Computed values

## Mg$_{2}$ZnO$_{3}$ (space group P-3m1), bismuth at the zinc position, sublattice concentration 1/4
r²SCAN results
lattice parameter along the a axis: 3.049 Å
c-axis length: 7.648 Å
average bond length at the dopant site (6 nearest neighbors): 2.348 Å
volume change per atom: 9.005 %

## CaSnP$_{2}$O$_{8}$ (space group C2/m)
r²SCAN results
lattice parameter along the a axis: 7.991 Å
cell parameter along the b axis: 5.277 Å
c-axis length: 7.184 Å
density ρ: 3.825 g/cm^3
average nearest-neighbor distance: 1.636 Å
mean interatomic distance between calcium and its 6 nearest neighbouring atoms: 2.430 Å

## Mg$_{3}$Ge$_{2}$ (space group P4$_{3}$2$_{1}$2), gallium at the germanium position, sublattice concentration 1/16
GGA-PBEsol results
lattice parameter along the a axis: 5.317 Å
c-axis length: 13.87 Å
average bond length at the dopant site (10 nearest neighbors): 2.904 Å
volume change per atom: -0.027 %

## Fe$_{5}$Al$_{6}$ (space group C2/m)
GGA-PBEsol results
lattice parameter along the a axis: 7.091 Å
cell parameter along the b axis: 11.80 Å
c-axis length: 3.977 Å

## BiTaO$_{4}$ (space group Cm)
HSE06 results
lattice parameter along the a axis: 11.82 Å
cell parameter along the b axis: 3.921 Å
c-axis length: 3.977 Å
density ρ: 8.210 g/cm^3
average nearest-neighbor distance: 1.959 Å
β (conventional cell): 94.79 °
observed: BiTaO4 (phase not stated): density = 9.149 g/cm³ (from XRD lattice parameters)

## ZrTi$_{2}$SnS$_{8}$ (space group P3m1)
r²SCAN+D3(BJ) results
lattice parameter along the a axis: 3.547 Å
c-axis length: 23.44 Å

## CaY$_{2}$ZrP$_{4}$ (space group P2/m), titanium at the yttrium position (site 2 of 2), sublattice concentration 1/8
r²SCAN results
lattice parameter along the a axis: 6.761 Å
cell parameter along the b axis: 3.913 Å
c-axis length: 6.860 Å
average bond length at the dopant site (6 nearest neighbors): 2.595 Å
volume change per atom: -2.381 %

## 1T-PtS$_{2}$, niobium at the platinum position, sublattice concentration 1/9
r²SCAN+rVV10 results
lattice parameter along the a axis: 3.523 Å
c-axis length: 5.436 Å
average bond length at the dopant site (6 nearest neighbors): 2.496 Å
volume change per atom: 3.081 %

## Sc2SiS, (11-20) film, about 7 Å thick ({110} on the underlying cubic axes)
GGA-PBEsol results
lattice parameter along the a axis: 6.366 Å
cell parameter along the b axis: 6.623 Å
average nearest-neighbor distance: 2.551 Å
thickness d from the bottommost to the topmost atom: 5.857 Å

## CsMnF$_{4}$ (space group P4/n), nickel at the manganese position, sublattice concentration 1/4
r²SCAN results
lattice parameter along the a axis: 7.831 Å
c-axis length: 6.410 Å
average bond length at the dopant site (4 nearest neighbors): 1.981 Å
volume change per atom: -1.958 %

## 1T-NbS$_{2}$
r²SCAN+D3(BJ) results
lattice parameter along the a axis: 3.370 Å
c-axis length: 5.881 Å
observed: NbS2 (P-3m1): a = 3.42, c = 5.938 Å (film, 293 K, synchrotron powder XRD)

## FeCu$_{2}$Al$_{4}$ (space group I4/mmm), gallium at the aluminum position, sublattice concentration 1/20
r²SCAN results
lattice parameter along the a axis: 4.052 Å
c-axis length: 11.69 Å
average bond length at the dopant site (11 nearest neighbors): 2.666 Å
volume change per atom: 0.018 %

## Pt2PdGe (space group Fmmm)
r²SCAN results
lattice parameter along the a axis: 7.705 Å
cell parameter along the b axis: 7.802 Å
c-axis length: 8.037 Å

## HInO$_{2}$ (space group P2$_{1}$3), thallium at the indium position, sublattice concentration 1/8
r²SCAN results
lattice parameter along the a axis: 5.370 Å
average bond length at the dopant site (6 nearest neighbors): 2.283 Å
volume change per atom: 1.499 %

## Ti$_{2}$Mo$_{3}$Si$_{4}$ (space group P2$_{1}$/c), arsenic at the silicon position (next to 4 Mo, 1 Si and 4 Ti), sublattice concentration 1/16
r²SCAN results
lattice parameter along the a axis: 6.578 Å
cell parameter along the b axis: 6.642 Å
c-axis length: 6.433 Å
average bond length at the dopant site (9 nearest neighbors): 2.659 Å
volume change per atom: 0.507 %

## Ti$_{4}$N$_{5}$ (space group I4/m)
r²SCAN results
lattice parameter along the a axis: 6.662 Å
c-axis length: 4.127 Å
density ρ: 4.742 g/cm^3
average nearest-neighbor distance: 2.039 Å
shortest nearest-neighbor distance: 2.038 Å